Within PBE+D3(BJ), ScSb3Se3Te3 (R3m) is found to have a V/N of 28.2 Å3/atom.
antiperovskite Sc<sub>3</sub>BIn was studied in PBE, where its V/N equals 20.6 Å3/atom. Measurements on it find a volume of 18.96 Å³/atom (diffraction).
Within PBE, NbSiC<sub>2</sub> (P6<sub>3</sub>mc) (pressure: 8 GPa) is found to have a V/N of 12.0 Å3/atom.
Within SevenNet-0 (machine-learned potential), TiYO<sub>3</sub> (P3m1) (pressure: 10 GPa) is found to have a V/N of 11.3 Å3/atom. When TiYO3 (Pnma) at ambient pressure is measured, the volume is 11.47 Å³/atom (127 K, diffraction).
Within PET-OMAD-S (machine-learned potential), HgIn (R-3m) (-1.2% biaxial strain in the (0001) plane) is found to have a V/N of 24.3 Å3/atom. Measurements on unstrained HgIn (R-3m) find a volume of 24.12 Å³/atom (diffraction).
Within PET-OMat-S (machine-learned potential), ZrRh (Pm-3m) is found to have a V/N of 17.9 Å3/atom. Experimentally, it has a volume of 17.24 Å³/atom (diffraction).
Within SevenNet-l3i5 (machine-learned potential), CaCrO3 (Pm-3m) (at 2.5 GPa) is found to have a V/N of 11.0 Å3/atom.
Within r2SCAN+D3(BJ), rock-salt AgBr (Fm-3m) is found to have a V/N of 23.6 Å3/atom. Experimentally, it has a volume of 24.07 Å³/atom (diffraction).
La<sub>2</sub>PtAlPb<sub>2</sub> (Imm2) was studied in revPBE, where its V/N equals 28.6 Å3/atom.
InAl3NAs3 (Cm) was studied in PBEsol, where its V/N equals 20.1 Å3/atom.
HfZrS<sub>2</sub>Se<sub>2</sub> (Cm) (+0.75% axial strain in the [001] direction) was studied in PET-MAD-S 1.6+D3(BJ) (machine-learned potential), where its V/N equals 24.0 Å3/atom.
Within PBEsol, CuFeV<sub>2</sub>O<sub>7</sub> (C2) is found to have a V/N of 11.7 Å3/atom.